AM05 gives the (11-20) facet of CdZnSe₂ (cadmium zinc selenide) (R3m) (d_slab = 10.3 Å) an ionisation energy of 5.70 eV. GGA-PBEsol predicts that the (100) surface of HfZrO4 (Pmmn) (7.1 Å film) has an ionisation energy of 5.85 eV. HSE06 hybrid DFT predicts that a (110) film of BSb (about 8 Å thick, with P for the outermost Sb) has an ionisation energy of 5.23 eV. GGA-PBE predicts that the Cd₃S₂Se (11-20) surface (P3m1) (d_slab = 6.4 Å) has an ionisation energy of 5.82 eV. GGA-PBE gives the rhombohedral perovskite BiAlO₃ (11-20) surface (d_slab = 8.1 Å) an ionisation energy of 5.27 eV. vdW-DF-cx gives the (001) surface of β-TaNO (P21/c) (5.1 Å film) an ionisation energy of 6.81 eV. PBE+D3(BJ) predicts that the (001) surface of GeSiO4 (P21/c) (9.4 Å film) has an ionisation energy of 7.20 eV. HSE06 hybrid DFT gives the marcasite-type osmium diphosphide (010) surface (d_slab = 8.8 Å) an ionisation energy of 5.67 eV. GGA-PBEsol gives a thin film exposing the (110) face of SnPtTe₄ (tin platinum telluride) (film thickness ~11 Å, {100}-oriented with respect to the parent cubic axes, Hf in place of the outermost Pt) an ionisation energy of 4.91 eV. revPBE+D3(BJ) gives an isolated sheet of brucite-type H₂ZnO₂ (layer count 3) an ionisation energy of 3.50 eV. DFT-LDA predicts that the Sn₂SSe (100) surface (Pmn2₁) (d_slab = 8.2 Å) has an ionisation energy of 5.31 eV. GGA-PBEsol predicts that the GeSc₂Se₂Te₂ (010) surface (Imm2) (d_slab = 8.5 Å) has an ionisation energy of 4.77 eV. HSE06@PBE predicts that the Al₂CTe (11-20) surface (R3m) (d_slab = 11.0 Å) has an ionisation energy of 5.06 eV. PBE+D3(BJ) predicts that an isolated sheet of HfSSe (P3m1) (layer count 1) has an ionisation energy of 5.70 eV. optB88-vdW predicts that the GeSi₅ (11-20) surface (P3m1) (H-terminated 3.9 Å slab) has an ionisation energy of 5.29 eV. DFT-LDA predicts that the (010) surface of ScCu2InO4 (C2/m) (8.1 Å film) has an ionisation energy of 4.67 eV. GGA-PBE gives the (100) facet of Ga₂AlP₃ (gallium aluminum phosphide) (I-4m2) (d_slab = 5.8 Å) an ionisation energy of 5.51 eV. PBE+D3 predicts that an isolated sheet of monoclinic indium(II) selenide (layer count 4) has an ionisation energy of 5.39 eV. DFT-LDA predicts that an isolated sheet of SnBiSbTe₄ (C2/m) (layer count 1) has an ionisation energy of 5.21 eV. DFT-LDA gives the orthorhombic magnesium silicon nitride (100) surface (d_slab = 5.3 Å) an ionisation energy of 5.12 eV. r2SCAN meta-GGA gives a sheet of HfZrS4 (P2/m) (2 layers) an ionisation energy of 6.67 eV. r2SCAN meta-GGA predicts that an isolated sheet of Bi₂ScSbSe₂Te₄ (remark: doubtful) has an ionisation energy of 5.64 eV. LAK predicts that the SnSiO₄ (010) surface (Cmmm) (d_slab = 12.9 Å) has an ionisation energy of 7.61 eV. r2SCAN meta-GGA predicts that the (110) facet of CuTlSe₂ (copper thallium selenide) (I-42d) (d_slab = 4.1 Å) has an ionisation energy of 4.99 eV. GGA-PBE gives the (001) surface of Ge (P43212) (3.6 Å film, hydrogen-capped) an ionisation energy of 5.76 eV. rev-vdW-DF2 gives a thin film exposing the (001) face of lead monosulfide (PbS) (~12 Å thick, outermost Pb replaced by Sn) an ionisation energy of 4.71 eV. rev-vdW-DF2 predicts that an isolated sheet of SnGeSeTe (Pmc2₁) (layer count 2) (remark: doubtful) has an ionisation energy of 4.43 eV. PBE+D3 predicts that an isolated sheet of LiBiCl₄ (lithium bismuth chloride) (C2/m) (layer count 1) has an ionisation energy of 7.22 eV. DFT-LDA gives a sheet of Sn2AsPCl2 (Pm) (2 layers) (remark: doubtful) an ionisation energy of 4.74 eV. GGA-PBE gives the (11-20) facet of copper indium oxide (CuInO₂) (R3m) (d_slab = 5.2 Å) an ionisation energy of 4.55 eV. HSE06@PBE predicts that the (110) surface of zinc-blende CdTe (F-43m) (9.3 Å film) has an ionisation energy of 5.74 eV. Experiment gives it an ionisation energy of 5.8 eV ((110) face). GGA-PBEsol gives the monoclinic hafnium(IV) oxide (010) surface (d_slab = 10.3 Å) an ionisation energy of 3.63 eV.